Q: What does PET-OMat-S (machine-learned potential) give for Ag2Cu2Zn (space group R-3m, #166)?
A: The lowest ω_opt(Γ) (< 0 if imaginary) is 39.61 cm^-1.

Task: estimate the HSE06+BSE result for LaFCl2 (space group R3m) (+1% uniaxial strain along [1-100]) (remark: doubtful).
Answer: Eb (lowest direct exciton) 1.411 eV, spectral position of the lowest-energy bright exciton 4.716 eV and index of refraction n at a wavelength of 589 nm accounting for electron-hole attraction 1.877

Q: What does vdW-DF-cx give for CaPbCu4O6 (space group Pmm2, #25) (remark: doubtful: it includes the strain energy of another functional's geometry)?
A: The formation enthalpy is -1.1 eV/atom.

Q: What does HSE06 hybrid DFT give for Ge3SnSe2Te2 (space group P4mm) (+1.6% uniaxial strain along [110])?
A: The volume is 27 A^3/atom.

Task: estimate the r2SCAN meta-GGA result for Mn3Ga5 (space group Pmmm, #47).
Answer: volume 15 A^3/atom

Task: estimate the HSE06+D3 result for COS (space group R3m, #160) (at a pressure of 2 GPa).
Answer: unit-cell parameter a 5.821 Å, unit-cell edge length c 5.661 Å, density ρ 1.801 g/cm³, mean nearest-neighbour (NN) spacing 1.289 Å, minimum first-shell distance around C 1.161 Å and maximum first-shell bond length around carbon 1.161 Å
Measurements on COS (F0_2, R3m) at ambient pressure find a = 6.21, c = 5.87 Å (below 135 K).

Q: What does HSE06 hybrid DFT give for HgCd3TeSe3 (space group R3m, #160)?
A: The formation enthalpy is -0.6 eV/atom.

Q: What does DFT (PBEsol) give for Rb3NaAu2Sb2 (space group Pm, #6) (fixed K3NaAu2Sb2 cell)?
A: The Debye temperature derived from elastic moduli is 131.5 K.

Task: estimate the optB88-vdW result for LaPtAlO6 (space group P312, #149).
Answer: calculated band gap Eg 0.0 eV

Task: estimate the PET-OMAD-S (machine-learned potential) result for Hf6C3N (space group C2, #5).
Answer: formation enthalpy -1.1 eV/atom

Q: What does DFT (PBEsol) give for Hf4NbN4 (space group I4/m, #87) (remark: without LO-TO splitting)?
A: The maximum zone-center phonon frequency (no LO-TO splitting) is 588 cm^-1.

Q: What does HSE06 hybrid DFT give for MgScCuZn (space group P-43m, #215) (remark: doubtful: it includes the strain energy of another functional's geometry)?
A: The energy relative to the F-43m ordering is 52.42 meV per atom.

Task: estimate the WC result for Cu2MgGeSe4 (space group I-4, #82) (remark: doubtful: it includes the strain energy of another functional's geometry).
Answer: formation enthalpy -0.4 eV/atom

Q: What does MACE-MPA-0 (machine-learned potential) give for Z-phase NbCrN (ε_[110] = -0.5%, uniaxial)?
A: The volume is 11 A^3/atom.
When unstrained NbCrN (P4/nmm) is measured, the volume is 11.36 Å³/atom (diffraction).

Q: What does HSE06 hybrid DFT give for SnAs4Se7 (space group P-3m1, #164)?
A: The calculated band gap Eg is 0.5 eV.

Task: estimate the HSE06 hybrid DFT result for In6NSb2PAs2 (space group Cm) (+1.2% biaxial strain in the (001) plane).
Answer: volume 28 A^3/atom